wurtzite gallium phosphide, +1.6% equibiaxial strain in (10$\bar{1}$0) | GLLB-SC | calculated direct gap E$_g$,dir 2.110 eV; vs experiment: GaP (wurtzite, P63mc): band gap 2.13 eV (nanostructure, 4 K)
ordered Sn$_{0.1}$Si$_{0.4}$Ge$_{0.5}$ in I$\bar{4}$, no. 82 | HSE06@PBE | calculated direct gap E$_g$,dir 1.767 eV
LaCN$_2$Cl in P2$_1$/m, no. 11, +3% equibiaxial strain in (001) | PBEsol | calculated direct gap E$_g$,dir 3.415 eV
AgLaO$_2$ in R$\bar{3}$m, no. 166, uniaxially strained by +1% along [0001] | HSE06@PBE | calculated direct gap E$_g$,dir 4.514 eV
corundum-type In2O3 in R-3c, +1% biaxial strain in the (0001) plane | WC | calculated direct gap E$_g$,dir 0.872 eV; vs experiment: unstrained In2O3 (cubic, Ia-3): band gap 2.8 eV
4H-tin diselenide | r²SCAN+D3(BJ) | calculated direct gap E$_g$,dir 1.028 eV; vs experiment: SnSe2 (CdI2 type, P-3m1): smallest direct gap 1.62 eV (single crystal, 300 K, forbidden direct transitions, optical absorption edge)
TaScSr$_2$O$_6$ in P4/mmm, no. 123, shear strain of +5.4% between the [110] and [001] directions | PBEsol | calculated direct gap E$_g$,dir 1.462 eV
boron nitride in Fmm2, no. 42 | r²SCAN+rVV10 | calculated direct gap E$_g$,dir 5.132 eV; vs experiment: BN (hexagonal layered, P63/mmc): smallest direct gap 6.36 eV (film, 300 K, photocurrent excitation spectroscopy)
Sn$_3$Sr$_2$BaO$_6$ in C2, no. 5, at the lattice parameters of BaSr$_2$Co$_3$O$_6$ | HSE06 (remark: doubtful: the gap is so narrow that the bands may be crossed or inverted) | calculated direct gap E$_g$,dir 0.021 eV
hafnia in I4$_1$/amd, no. 141, at the lattice parameters of TiO$_2$ | RPBE | calculated direct gap E$_g$,dir 4.818 eV; vs experiment: unstrained HfO2 (monoclinic, P21/c): smallest direct gap 5.61 eV (powder, 300 K, diffuse reflectance)
Al12As9SbP2 in Pm, +2.4% biaxial strain in the (010) plane, other dimensions held | PBE | calculated direct gap E$_g$,dir 1.177 eV
PbBi2SnO6 in R3 | LDA | calculated direct gap E$_g$,dir 2.243 eV
ordered Sc$_2$Se$_{0.5}$Te$_{2.5}$ in Cm, no. 8 | rVV10 | calculated direct gap E$_g$,dir 0.411 eV
cubic LAO, uniaxially strained by +3% along [110] | GW (G₀W₀@PBE) | calculated direct gap E$_g$,dir 4.453 eV; vs experiment: unstrained LaAlO3 (perovskite, R-3c): band gap 5.6 eV
La$_2$S$_2$Te in P$\bar{3}$m1, no. 164 | HSEsol | calculated direct gap E$_g$,dir 3.002 eV
Ge$_4$SSe$_2$Te in Pm, no. 6, uniaxially strained by -1% along [100] | PBE0@PBE | calculated direct gap E$_g$,dir 1.726 eV